Simulation summary

According to HSE, CsCaZnCl5 (space group P-1) has a computed band gap of 6.21 eV.
As measured, Ca3CrN3 (Cmcm) has a volume of 15.72 Å³/atom (diffraction). According to r²SCAN, calcium chromium nitride (Ca3CrN3) (space group Cmcm) has a volume of 15.4 Å³/atom.